With r²SCAN, we obtain for hexagonal Re3Ni (P6_3/mmc) a formation energy of -0.12 eV per atom.
Calculations on cubic Sr2YBiO6 (Fm-3m) with r²SCAN yield a formation energy of -2.58 eV per atom.
Calculations on cubic Sr2YSbO6 (Fm-3m) with r²SCAN yield a formation energy of -2.90 eV per atom.
Calculations on ScAu2Al (Fm-3m) with r²SCAN yield a formation energy of -0.73 eV per atom.
Calculations on cubic ZnZrF6 (Fm-3m) with r²SCAN yield a formation energy of -3.48 eV per atom.
Calculations on rhombohedral Sr2SbBr (R-3m) with r2SCAN+rVV10 yield a formation energy of -1.70 eV per atom.
Calculations on hexagonal Y3Al (P6_3/mmc) with GGA-PBE yield a formation energy of -0.20 eV per atom.
Calculations on antifluorite Li2O with r²SCAN yield a formation energy of -1.98 eV per atom. Measurements on it find a formation enthalpy of -599 kJ/mol (298 K).
With r²SCAN, we obtain for Cs2PbF6 (P-3m1) a formation energy of -2.66 eV per atom.
Calculations on Ni2ZrAl (Fm-3m) with GGA-PBEsol yield a formation energy of -0.62 eV per atom.
With GGA-PBEsol, we obtain for elpasolite Cs2NaLuCl6 (Fm-3m) a formation energy of -2.19 eV per atom. Experimentally, it has a formation enthalpy of -2390 kJ/mol (ideal cryolite (elpasolite), cubic, single crystal, 298 K, solution calorimetry with thermochemical cycle).
With r²SCAN, we obtain for KGaO2 (R-3m) a formation energy of -1.90 eV per atom.